Computed values

TaCd2ScO6 in P4/mmm | MACE-MPA-0 (machine-learned potential) | volume 13.2 Å³ per atom
Nb2Ca3O8 in R-3m | LDA (remark: doubtful: it includes the strain energy of another functional's geometry) | formation energy -3.26 eV per atom
Ag2Mn in Pnma | MACE-MPA-0 (machine-learned potential) | lowest optical phonon at the zone centre (negative if imaginary) 53.24 cm⁻¹
CrAgF5 in Immm, in the ferromagnetic phase | LDA | spin polarisation near the Fermi level 90.35 % | largest spin moment on one atom 1.899 μB
RuF2Cl2 in Cmmm, on the lattice of RuF2Br2 | HSE06 | largest spin moment on one atom 1.343 μB
ZnS in P63mc, +1.5% [1-100] uniaxial strain | PBEsol | volume 19.3 Å³ per atom; vs observed: unstrained ZnS (16-layer polytype, P63mc): volume 19.78 Å³/atom (diffraction)
Zn2SnCdO4 in P2/m | PBEsol | formation energy -1.08 eV per atom
SnZr4C2Se in P-6m2, -2.25% biaxial strain parallel to (0001) | HSE06 | volume 16.6 Å³ per atom